First-principles data

compound & symmetry & case & method & computed band gap [eV] & expt. \\
\hline
SrTiN$_2$ & P$\bar{6}$m2 & - & DFT (LDA) & 0.00 & SrTiN2 (P4/nmm): band gap 1.63 eV (polycrystal, optical absorption edge) \\
ZrTi$_4$Nb$_3$N$_8$ & R3m & at 5 GPa & DFT (LDA) & 0.00 & - \\
ZrSi$_4$C$_5$ & R3m & - & LAK & 1.37 & - \\
RbYS2 & R-3m & +2% biaxial strain in the (11-20) plane, other dimensions held & HSE06@PBE & 3.42 & RbYS2 (R-3m): optical gap 4.04 eV (at room temperature, from photoluminescence excitation spectra, on an Eu-doped single crystal) \\
Sr2TiN2I2 & I4/mmm & at 10 GPa & hybrid DFT (HSE06) & 1.15 & - \\
HfGeO$_4$ & P$\bar{4}$m2 & - & LDA+U & 1.02 & - \\
Au2S & Pn-3m & at 1.5 GPa & DFT (LDA) & 1.92 & - \\
RbBr & Fm-3m & on the lattice of KBr & PBE0 & 6.47 & unstrained RbBr (Fm-3m): band gap 7.7 eV (single crystal) \\
Al$_2$Se$_3$ & P$\bar{3}$m1 & - & DFT (LDA) & 0.23 & Al2Se3 (wurtzite, P63mc): band gap 3.1 eV (298 K) \\
LiCa$_2$LaTi$_4$O$_{12}$ & I4/mmm & at 16 GPa & PBE+U & 2.53 & - \\
HfSiO4 & P2 & - & DFT (r2SCAN) & 5.15 & HfSiO4 (amorphous): band gap 6.0 eV \\
TiNbGe$_2$Si$_2$ & F222 & - & DFT (PBEsol) & 0.00 & - \\
tetragonal SrTiO$_3$ & - & - & hybrid DFT (HSE06) & 3.37 & band gap 3.26 eV (perovskite, single crystal, 3 K, optical absorption) \\
InGaZnO$_4$ & R3m & -1.5% uniaxial strain along [0001] & DFT (LDA) & 1.14 & unstrained InGaZnO4 (R-3m): band gap 3.5 eV (single crystal) \\
InGa$_2$AlP$_4$ & Cm & +2% biaxial strain in the (010) plane & GLLB-SC & 2.06 & - \\
La$_2$ScAlO$_6$ & R$\bar{3}$ & - & WC & 4.35 & - \\
GeF$_2$ & P2$_1$2$_1$2$_1$ & -4.5% biaxial strain in the (100) plane & rev-vdW-DF2 & 4.03 & - \\
Zn$_2$SeTe & P2 & +2.4% biaxial strain in the (100) plane & HSE06@PBE & 1.26 & unstrained ZnSe0.5Te0.5 (alloy, F-43m): band gap 2.3 eV \\
CdZnTe$_2$ & R3m & -2.25% biaxial strain in the (0001) plane & HSE06@PBE & 1.70 & - \\
wurtzite BN & - & +1.5% biaxial strain in the (10-10) plane & HSE06+D3(BJ) & 6.49 & unstrained BN (hexagonal, P63/mmc): band gap 6.0 eV \\
beta-Si$_3$N$_4$ & - & - & r2SCANh & 5.78 & Si3N4 (amorphous): band gap 5.0 eV (stoichiometric) \\
Mg3CdZn2O6 & P3m1 & - & PBE+D3(BJ) & 1.58 & - \\
PbSnO$_3$ & P4mm & - & PBE0 & 3.63 & PbSnO3 (Fd-3m): band gap 2.8 eV (powder, UV-vis diffuse reflectance) \\
HgGeNAs & P3m1 & - & DFT (LDA) & 0.00 & - \\